DFT results

crystal & space group & system & theory & result & observed \\
\hline
Ni$_{3}$Sn & P6$_{3}$/mmc & - & PBEsol & electron-phonon resistivity at 300 K 10.8 μΩ·cm & resistivity = 6.5 μΩ cm (single crystal, 300 K, resistivity with current along c) \\
NbSe$_{4}$Y & C2/c & under biaxial strain of +2% in the (010) plane & TASK & calculated smallest valence-to-conduction band gap at the same k-point 0.617 eV & - \\
Cr2MoVN4 & P3m1 & - & PBEsol & electronic DOS in a window of about ±0.2 eV centered on the Fermi energy 0.542 states/eV per atom & - \\
AlInTe$_{3}$ & Cmc2$_{1}$ & - & HSE06+D3(BJ) & calculated E$_{gap}$ 1.03 eV & - \\
β-BeO & - & under biaxial strain of +2.4% in the (100) plane & RS-DDH & calculated smallest valence-to-conduction band gap at the same k-point 10.20 eV & unstrained BeO (wurtzite, P63mc): band gap = 10.6 eV \\
Mg2CdHgSe4 & Pm & - & r2SCAN & mean atomic volume 28.9 Å^3/atom & - \\
Zr6WPt & I4/mmm & at 3 GPa & PBEsol & electronic DOS in a window of about ±0.2 eV centered on the Fermi energy 1.053 states/eV per atom & - \\
MgSe & R3m & - & PET-MAD-S 1.6 (machine-learned potential) & mean atomic volume 26.4 Å^3/atom & - \\
Zn2ScNO2 & Cmc21 & - & MACE-MPA-0 (machine-learned potential) & mean atomic volume 12.8 Å^3/atom & - \\
ordered Hg$_{0.2}$Zn$_{0.8}$Te & Imm2 & - & PBEsol & hole effective mass m$_{h}$* harmonically averaged over directions 0.151 m0; shear modulus (VRH average) 21.67 GPa; aggregate Young's modulus Y (VRH) 56.56 GPa; VRH Poisson's ratio 0.305; longitudinal acoustic velocity (polycrystalline average) 3.506 km/s & - \\
Y4C2SbAs & P-6m2 & - & PBEsol & calculated E$_{gap}$ 0.00 eV & - \\
AlPdTa & I4mm & - & HSE03 & mean atomic volume 15.4 Å^3/atom & - \\